Relaxed structures from a DFT study of Se on O's site in HfO2 (Pca21)

They can include metastable forms and reference structures, such as a clean host or a free molecule. Learned potentials proposed many of the starting structures, and made any amorphous part.

A periodic cell (Hf32O63Se, charge +3, atomic moments summing to 0.8 μB), relaxed in r2SCAN with forces of up to 0.38 eV/Å left:
96
Lattice="10.4923 0 0 5.2462 -10.0601 0 5.2462 0 -10.1175" pbc="T T T"
Hf 8.052 -1.182 -10.103
O 11.908 -10.029 -8.88
O 19.75 -9.875 -8.922
O 11.908 -5.214 -8.853
O 9.15 -4.722 -8.923
O 11.878 -0.283 -8.853
O 14.591 -9.9 -8.834
O 17.14 -5.262 -8.845
O 14.533 -4.86 -8.85
O 5.922 -2.811 -8.356
O 16.5 -7.888 -8.33
O 13.761 -7.257 -8.337
O 13.798 -2.147 -8.322
O 8.748 -7.267 -8.156
O 11.109 -3.024 -8.206
O 8.518 -2.093 -8.236
Se 10.432 -7.98 -7.809
Hf 15.557 -6.212 -7.583
Hf 7.589 -3.795 -7.605
Hf 13.021 -3.822 -7.563
Hf 10.342 -1.254 -7.563
Hf 5.058 -1.169 -7.566
Hf 13.165 -9.005 -7.517
Hf 18.061 -9.013 -7.544
Hf 10.321 -5.561 -7.507
O 9.053 -9.901 -6.306
O 14.394 -9.928 -6.29
O 6.434 -5.216 -6.334
O 14.327 -4.871 -6.319
O 9.024 -4.681 -6.283
O 6.509 -0.233 -6.333
O 11.691 -0.186 -6.32
O 11.754 -5.097 -6.241
O 12.403 -7.885 -5.883
O 7.166 -7.881 -5.785
O 15.01 -7.254 -5.813
O 7.128 -2.86 -5.774
O 12.424 -2.807 -5.775
O 4.539 -2.195 -5.818
O 9.859 -7.068 -5.748
O 9.813 -2.148 -5.71
Hf 8.016 -6.189 -5.052
Hf 10.691 -8.912 -5.05
Hf 15.923 -8.886 -5.01
Hf 13.297 -6.21 -5.035
Hf 5.411 -3.861 -5.038
Hf 8.034 -1.218 -5.035
Hf 13.309 -1.183 -5.019
Hf 10.698 -3.772 -4.933
O 9.315 -9.872 -3.783
O 14.519 -9.879 -3.806
O 6.666 -5.237 -3.796
O 11.936 -5.211 -3.764
O 9.295 -4.852 -3.787
O 14.545 -4.865 -3.795
O 6.656 -0.185 -3.809
O 11.925 -0.185 -3.804
O 11.236 -7.872 -3.305
O 8.596 -7.219 -3.297
O 13.849 -7.222 -3.269
O 5.961 -7.923 -3.204
O 5.966 -2.871 -3.231
O 11.245 -2.859 -3.192
O 3.365 -2.185 -3.244
O 8.587 -2.204 -3.25
Hf 12.943 -8.886 -2.554
Hf 10.312 -1.19 -2.568
Hf 7.749 -8.898 -2.54
Hf 5.095 -6.219 -2.527
Hf 10.333 -6.212 -2.543
Hf 7.709 -3.887 -2.528
Hf 12.988 -3.861 -2.509
Hf 5.093 -1.18 -2.52
O 14.345 -9.898 -1.328
O 6.473 -5.239 -1.269
O 11.729 -5.241 -1.263
O 3.865 -4.867 -1.286
O 9.099 -4.853 -1.267
O 1.257 -0.281 -1.319
O 6.48 -0.19 -1.276
O 9.09 -9.88 -1.249
O 9.774 -7.233 -0.752
O 7.122 -7.906 -0.72
O 12.42 -7.894 -0.723
O 4.519 -7.221 -0.695
O 1.949 -2.894 -0.673
O 7.153 -2.874 -0.705
O 4.539 -2.166 -0.693
O 9.784 -2.18 -0.741
Hf 5.395 -9.001 -0.249
Hf 13.253 -6.166 -0.07
Hf 5.431 -3.852 -0.058
Hf 10.673 -8.906 -0.019
Hf 8.05 -6.224 -0.016
Hf 10.654 -3.868 -0.028
Hf 8.041 -1.193 -0.036

A periodic cell (Hf32O63Se, charge +3, atomic moments summing to 0.8 μB), relaxed in r2SCAN with forces of up to 0.47 eV/Å left:
96
Lattice="10.4923 0 0 5.2462 -10.0601 0 5.2462 0 -10.1175" pbc="T T T"
Hf 18.527 -6.198 -10.111
Hf 15.898 -3.885 -10.11
O 19.81 -9.826 -8.898
O 11.834 -5.191 -8.873
O 6.652 -0.193 -8.906
O 11.948 -0.176 -8.855
O 14.613 -9.891 -8.817
O 17.15 -5.217 -8.816
O 14.485 -5.033 -8.831
O 9.15 -4.631 -8.85
O 13.168 -7.434 -8.43
O 16.424 -7.843 -8.328
Se 11.334 -7.617 -8.324
O 8.727 -7.139 -8.282
O 5.884 -2.869 -8.301
O 11.177 -2.916 -8.289
O 13.809 -2.184 -8.326
O 8.525 -2.028 -8.183
Hf 18.198 -8.853 -7.599
Hf 12.964 -3.854 -7.557
Hf 7.597 -3.729 -7.575
Hf 5.041 -1.16 -7.61
Hf 13.124 -9.287 -7.459
Hf 15.68 -6.134 -7.503
Hf 10.427 -1.229 -7.543
Hf 10.091 -5.708 -7.411
O 9.121 -9.815 -6.361
O 6.431 -5.163 -6.287
O 11.687 -5.153 -6.279
O 14.315 -4.858 -6.305
O 6.492 -0.255 -6.341
O 11.767 -0.149 -6.346
O 14.446 -9.986 -6.226
O 8.953 -4.678 -6.191
O 14.98 -7.273 -5.894
O 12.438 -7.967 -5.833
O 7.153 -7.831 -5.824
O 12.424 -2.824 -5.79
O 4.532 -2.154 -5.811
O 9.79 -7.104 -5.736
O 7.12 -2.833 -5.734
O 9.841 -2.179 -5.709
Hf 10.66 -8.848 -5.069
Hf 13.319 -1.157 -5.07
Hf 15.946 -8.893 -5.043
Hf 8.029 -6.213 -4.967
Hf 13.288 -6.222 -5.046
Hf 5.388 -3.81 -5.003
Hf 8.062 -1.247 -4.966
Hf 10.71 -3.807 -4.929
O 9.298 -9.864 -3.812
O 14.544 -9.88 -3.781
O 6.657 -5.208 -3.775
O 11.955 -5.224 -3.757
O 14.543 -4.873 -3.781
O 6.661 -0.18 -3.809
O 11.919 -0.199 -3.832
O 9.317 -4.857 -3.741
O 5.984 -7.893 -3.296
O 11.219 -7.878 -3.282
O 13.854 -7.238 -3.307
O 3.358 -2.187 -3.265
O 8.59 -7.203 -3.216
O 11.253 -2.88 -3.183
O 5.968 -2.846 -3.221
O 8.607 -2.214 -3.232
Hf 7.734 -8.918 -2.558
Hf 12.946 -8.891 -2.555
Hf 10.332 -1.209 -2.561
Hf 5.083 -6.241 -2.535
Hf 10.358 -6.211 -2.509
Hf 7.7 -3.875 -2.522
Hf 12.997 -3.867 -2.489
Hf 5.085 -1.154 -2.533
O 9.095 -9.87 -1.257
O 14.316 -9.933 -1.323
O 6.471 -5.238 -1.277
O 9.097 -4.821 -1.254
O 1.269 -0.286 -1.347
O 6.471 -0.196 -1.273
O 11.713 -5.233 -1.235
O 3.866 -4.888 -1.246
O 7.09 -7.904 -0.826
O 4.505 -7.273 -0.765
O 12.405 -7.878 -0.731
O 9.737 -7.218 -0.689
O 7.158 -2.876 -0.709
O 4.537 -2.172 -0.715
O 9.806 -2.175 -0.706
O 1.942 -2.905 -0.648
Hf 5.372 -9.056 -0.258
Hf 8.002 -6.187 -0.132
Hf 10.688 -8.895 -0.014
Hf 5.417 -3.846 -0.037
Hf 2.82 -1.201 -0.013
Hf 8.034 -1.198 -0.013
